Computed values

With rigid-ion Morse (force field), we obtain for Zn₂GeO₄ [I4̄2d] a volume of 12.0 Å^3/atom. Measurements on Zn2GeO4 (R-3) find a volume of 13.41 Å³/atom (diffraction).

Calculations on zinc-blende GaN [F-43m] with r2SCAN+D4 yield an incompressibility of 198 GPa. When GaN (wurtzite, P63mc) is measured, the bulk modulus is 210 GPa (Brillouin scattering).

With PBE+D3, we obtain for Be6ZnCdO8 [Imm2] (remark: doubtful: it includes the strain energy of another functional's geometry) a ΔH_mix relative to Be₃ZnO₄ (Amm2) and Be₃CdO₄ (Amm2) of 15.99 meV atom⁻¹.

With DFT (PBEsol), we obtain for the (112̄0) surface plane of AuCuSn₂ [P3̄m1] (8.5 Å thick) a density of electronic states g(E) within roughly 0.2 eV on either side of the Fermi level of 0.430 states/eV per atom.